Calculated properties

crystal; symmetry; case; experiment; functional; remark; result
rock-salt CaTe; Fm-3m; -; volume = 31.93 Å³/atom (diffraction); PBE; -; volume 33 Å³/atom
rhombohedral ordered Cd0.8Zn0.2O; R-3m, #166; (0001) biaxial strain, ε = +1.6%; -; PET-OMAD-S (machine-learned potential); -; "energy relative to the unstrained cell 3.979 meV/atom; mean in-plane stress, positive in tension 3.199 GPa"
trigonal RuIrAgCu; P3m1, #156; -; -; PBE; -; "density of states within about 0.2 eV of the Fermi level 0.807 states/eV per atom; mean Fermi velocity 4.494 10⁵ m/s; Drude plasma energy (mean over directions) 6.022 eV; Drude plasma energy (in the basal plane) 6.548 eV; Drude plasma energy (along c) 4.798 eV; resistivity times mean free path, ρλ (mean over directions) 7.452 10⁻¹⁶ Ω m²"
orthorhombic HfTaSi2; Pmm2, #25; at 2.5 GPa; -; RPBE; -; density of states within about 0.4 eV of the Fermi level 0.459 states/eV per atom
rhombohedral Y3AlO6; R3, #146; -; -; LDA; -; computed band gap 4.4 eV
hexagonal MgCo6Ge6; P6/mmm, #191; -; -; PBE; -; density of states within about 0.4 eV of the Fermi level 0.562 states/eV per atom
tetragonal Ba2ZrSnO6; P4/mmm, #123; at 5 GPa; -; rigid-ion Morse (force field); -; volume 14 Å³/atom
orthorhombic Sc3CoC4; Immm, #71; ε_[100] = -3%, uniaxial; -; PET-OMat-S (machine-learned potential); -; "energy relative to the unstrained cell 7.319 meV/atom; uniaxial stress, positive in tension -7.192 GPa"
Cs2TiF6; P-3m1; -; volume = 18.59 Å³/atom (295 K, diffraction); LDA; -; volume 17 Å³/atom
orthorhombic barium iodide; -; -; -; MACE-MPA-0 (machine-learned potential); -; lowest optical phonon at the zone centre (negative if imaginary) 18.85 cm⁻¹
trigonal Cu3In2AlO6; P-3m1, #164; (10-10) biaxial strain, ε = -0.5%; -; PBEsol; -; volume 12 Å³/atom
rhombohedral TiW2NbCo8; R3m, #160; -; -; LDA; -; computed band gap 0.0 eV
rhombohedral magnesium silicon arsenide; R-3m, #166; -; -; PBEsol; -; lowest optical phonon at the zone centre (negative if imaginary) 115.8 cm⁻¹
rhombohedral cesium oxide; R-3m, #166; -; volume = 33.10 Å³/atom (diffraction); PBE; -; volume 39 Å³/atom
Cs2FeGaS4; C2; +3% biaxial strain in the (001) plane, other dimensions held; -; WC; doubtful; mean electron mass 4.09 m_e
Ruddlesden-Popper barium orthoplumbate; -; at 15 GPa; -; PBE; without LO-TO splitting; top optical phonon 689 cm-1
vacancy-ordered double perovskite cesium tellurium chloride; Fm-3m, #225; -; -; LDA; -; computed smallest direct gap 2.679 eV
orthorhombic BaSrHfSnO6; Pmmm, #47; -; -; PBEsol+U; doubtful; hole mass (harmonic mean over directions) 1.155 m_e
tetragonal CsPbClBr2; P4/mmm, #123; at 2 GPa; CsPbClBr2 (alloy, Pnma) at ambient pressure: band gap = 2.59 eV; GW (G₀W₀@PBE); -; computed smallest direct gap 2.495 eV
monoclinic Ti2NbTa2C5; C2/m, #12; (100) biaxial strain, ε = +0.75%; -; PBE; -; "density of states within about 0.2 eV of the Fermi level 0.337 states/eV per atom; energy relative to the unstrained cell 2.042 meV/atom; mean in-plane stress, positive in tension 4.510 GPa"
trigonal Au2AgIn2; P3m1, #156; (0001) plane strained biaxially by +4.5%, remaining dimensions unchanged; -; PBE+D3(BJ); -; "energy relative to the unstrained cell 34.50 meV/atom; mean in-plane stress, positive in tension 5.349 GPa"
rutile titanium dioxide; -; (001) plane strained biaxially by +1.5%, remaining dimensions unchanged; unstrained TiO2 (P42/mnm): highest zone-centre phonon = 828 cm⁻¹ (300 K, polarised Raman); Buckingham (force field); without LO-TO splitting; top optical phonon 817 cm-1
KAsO2; R-3m; -; -; RPBE; -; lowest optical phonon at the zone centre (negative if imaginary) -196.9 cm⁻¹
BaSb2; C2/m; -; -; SCAN; -; mean Fermi velocity 6.453 10⁵ m/s
FeCoNi2; Pmm2; -; -; PBEsol; -; net moment 1.4 μB/atom
monoclinic GeSiN2O; Cm, #8; -; -; MS2; -; computed band gap 3.9 eV
monoclinic SnGeO3; C2/m, #12; (001) biaxial strain, ε = +0.75%; -; r2SCAN+D3(BJ); -; mean electron mass 0.35 m_e
GeSi2; P3m1; on the lattice of SnSi2; -; CHGNet 0.3.0 (machine-learned potential); -; bulk modulus 65 GPa
PtPdSe4; P21/c; -; -; rev-vdW-DF2; -; "shortest distance from Se to its first shell of neighbours 2.441 Å; longest distance from Se to its first shell of neighbours 2.479 Å"
alpha-zirconium; -; (0001) biaxial strain, ε = -1.2%; -; PET-MAD-S 1.6 (machine-learned potential); without LO-TO splitting; top optical phonon 153 cm-1
triclinic AuO2F6; P-1, #2; at 8 GPa; -; r2SCAN+rVV10; doubtful: the average over energy may be far from the value at the Fermi level itself, and can even change the other way; density of states within about 0.2 eV of the Fermi level 0.643 states/eV per atom
orthorhombic Cu6GaSn; Pmm2, #25; -; -; r2SCAN+D3(BJ); -; density of states within about 0.2 eV of the Fermi level 0.269 states/eV per atom